Simulation summary

spinel silver molybdate by r2SCAN => clamped-ion dielectric permittivity ε(∞) 4.79
orthoferrite TmFeO3 by BLYP => clamped-ion dielectric permittivity ε(∞) 12.4
barite-type lead sulfate by r²SCANh => clamped-ion dielectric permittivity ε(∞) 3.40
barium magnesium fluoride [Cmc21, no. 36] by PBE+D3 => clamped-ion dielectric permittivity ε(∞) 2.30
rock-salt SrSe [Fm-3m] by B3LYP => clamped-ion dielectric permittivity ε(∞) 4.50 [lab value: electronic permittivity 4.9 (rock-salt)]
zinc-blende indium phosphide by RPBE => clamped-ion dielectric permittivity ε(∞) 11.8 [lab value: electronic permittivity 9.61 (cubic)]
BaSm2ZnO5 [Pnma, no. 62], geometry optimized at the r²SCAN-D4 level by r2SCAN => clamped-ion dielectric permittivity ε(∞) 4.32
strontium azide [Fddd, no. 70], geometry optimized at the r²SCAN-D4 level by r2SCAN => clamped-ion dielectric permittivity ε(∞) 2.84
rutile zinc fluoride [P42/mnm, no. 136] by HSE06+D3 => clamped-ion dielectric permittivity ε(∞) 2.30
bismuthinite (bismuth sulfide), geometry optimized at the r²SCAN-D4 level by r2SCAN => clamped-ion dielectric permittivity ε(∞) 11.6 [lab value: electronic permittivity 10.9 (orthorhombic)]
C-type scandium oxide, using the r2SCAN-rVV10 relaxed structure by r2SCAN => clamped-ion dielectric permittivity ε(∞) 4.26 [lab value: electronic permittivity 4 (from n squared)]
scheelite-type calcium molybdate [I41/a, no. 88] by r2SCAN => clamped-ion dielectric permittivity ε(∞) 3.75
hexagonal cadmium selenide by HSEsol => clamped-ion dielectric permittivity ε(∞) 6.13 [lab value: electronic permittivity 6.1]
BiNbO4 [Pnna] by r²SCANh => clamped-ion dielectric permittivity ε(∞) 5.21
ilmenite NiTiO3 [R-3] by LDA => clamped-ion dielectric permittivity ε(∞) 13.2
lithium molybdate [R-3, no. 148] by r²SCANh => clamped-ion dielectric permittivity ε(∞) 2.72
zinc-blende gallium arsenide [F-43m, no. 216] by r²SCANh => clamped-ion dielectric permittivity ε(∞) 10.8 [lab value: electronic permittivity 10.88 (300 K, derived from static permittivity and phonon energies by Lyddane-Sachs-Teller relation)]
NbSbO4 [Pna21], on the r2SCAN+rVV10 structure by r2SCAN => clamped-ion dielectric permittivity ε(∞) 5.76
X2-Y2SiO5 [C2/c], on the r2SCAN+rVV10 structure by r2SCAN => clamped-ion dielectric permittivity ε(∞) 3.32 [lab value: electronic permittivity 3.16 (greatest principal value, infrared generalized ellipsometry)]
triclinic zinc molybdate by r²SCANh => clamped-ion dielectric permittivity ε(∞) 3.38
double perovskite strontium yttrium tantalate by revPBE => clamped-ion dielectric permittivity ε(∞) 4.32
cubic spinel cadmium chromite, at the r2SCAN-D3 optimized geometry by HSE06 (remark: on the structure from r²SCAN+D3) => clamped-ion dielectric permittivity ε(∞) 4.45 [lab value: electronic permittivity 4.6 (cubic spinel, single crystal, infrared reflectivity fit)]
columbite manganese niobate by HSE06 => clamped-ion dielectric permittivity ε(∞) 4.74
Bi2Mo3O12 [P21/c] by revPBE+D3 (remark: D3 may have made this false; it relaxed far from the starting structure) => clamped-ion dielectric permittivity ε(∞) 5.27